First-principles data

| formula | symmetry | system | functional | remark | magnetic moment [μB per atom] | measured |
|---|---|---|---|---|---|---|
| W2V2STe7 | P3m1 | +2% biaxial strain in the (0001) plane, other dimensions held | TM | doubtful | 0.00 | - |
| Pd3Co2In2 | #12 | - | PBEsol+SOC | - | 0.45 | - |
| LiCrS2 | #12 | pressure: 1.5 GPa | GGA-PBEsol | - | 0.00 | - |
| HfVO4 | #12 | - | r²SCAN | - | 0.17 | - |
| Hf4Mn | #72 | -0.5% equibiaxial strain in (001) | BEEF-vdW | - | 0.12 | - |
| Co7Ga3 | #12 | - | HSE | - | 1.25 | - |
| elpasolite Cs2KCrF6 | - | - | SCAN | - | 0.30 | - |
| FeCoPdNi | #10 | - | GGA-PBEsol | - | 1.37 | Fe0.25Co0.25Ni0.25Pd0.25 (alloy, Fm-3m): saturation moment per atom = 1.478 μB (magnetization isotherm at 50 K) |
| CrMn2I6 | #12 | +1% equibiaxial strain in (001) | HSE03 | - | 1.56 | - |
| Fe14CoCd | #65 | +2.4% (001) biaxial strain, out-of-plane dimension fixed | r²SCAN | - | 2.48 | - |
| Fe2PtMnNi4 | #123 | - | HSE | - | 1.67 | - |
| VPt3 | #194 | FM | r²SCAN | - | 0.28 | VPt3 (Pm-3m): saturation moment per atom = 0.025 μB (4.2 K, high-field magnetization to 150 kOe) |
| Co3B2 | #127 | pressure: 6 GPa | GGA-PBEsol | - | 0.13 | - |
| FeCo2Ni2 | #160 | - | GGA-PBEsol | - | 1.38 | - |
| CuAgIrBr6 | #146 | +2.4% equibiaxial strain in (0001) | DFT-LDA | doubtful: the smearing may have much effect on the result | 0.06 | - |
| Mn6ZnSn | #6 | - | EV93 | - | 0.06 | - |
| FeIr3Ga2 | #123 | -1% equibiaxial strain in (110) | GGA-PBEsol | - | 0.66 | - |
| B20 CrGe | #198 | parallel spin alignment | optB88-vdW+SOC | - | 0.36 | - |
| CrPt9Cu2 | #123 | - | r²SCAN | - | 0.30 | - |
| HgCoC4N4Se4 | I-4 | +1.6% biaxial strain in the (001) plane | HSE | - | 0.21 | - |
| FeBi2O6 | #58 | - | HSE | - | 0.26 | - |
| VMnNi2 | #139 | - | GGA-PBEsol | doubtful | 0.50 | - |
| MnTe2 | P-3m1 | - | LDA (VWN) | - | 1.01 | - |
| GdYIn2Al4 | #123 | - | LDA+U | - | 0.89 | - |